Q: What does PBEsol give for HCaOCl in P63mc?
A: The computed bandgap is 5.24 eV.

As measured, Ba0.5Sr0.5TiO3 (alloy, Pm-3m) has an optical gap of 3.96 eV (film).
Task: estimate the PBE result for Ti2SrBaO6 in R-3m (2 + 2 superlattice).
Answer: computed bandgap 1.79 eV

Q: What does rSCAN give for IrCo in R-3m (1 + 1 superlattice) (remark: not the ground state)?
A: The computed bandgap is 0.00 eV.

Task: estimate the LDA result for HgCdTe2 in P2 (1 + 1 superlattice) (remark: doubtful: the gap is so narrow that the bands may be crossed or inverted).
Answer: computed bandgap 0.09 eV

In experiments on MoWSe2S2 (alloy, P63/mmc), the optical gap is 1.74 eV (nanostructure, UV-Vis absorbance).
Task: estimate the GW (G0W0@PBE) result for MoWSe2S2 in P-6m2 (2 + 2 superlattice).
Answer: computed bandgap 1.07 eV

Task: estimate the r2SCAN result for Fe2SbSe in P-6m2.
Answer: computed bandgap 0.00 eV

Task: estimate the HSE06@PBE result for MoWSe2Te2 in P3m1.
Answer: computed bandgap 1.10 eV

Task: estimate the PBE result for Ni2FeMnGe2 in P-6m2 (2 + 2 superlattice).
Answer: computed bandgap 0.00 eV

Task: estimate the LDA result for an isolated sheet of NbSSe (two layers, parallel, Se over Nb).
Answer: computed bandgap 0.00 eV

Q: What does HSE06 give for an isolated sheet of GaInSe2 (two layers, turned 180°, Se over a hollow)?
A: The computed bandgap is 1.72 eV.

Task: estimate the LDA result for Ni2Co2GeSi3 in Pm.
Answer: computed bandgap 0.00 eV

Experimentally, CaMgSi (Pnma) has a band gap of 0.26 eV (photoemission).
Q: What does optB88-vdW give for CaMgSi in Pnma?
A: The computed bandgap is 0.00 eV.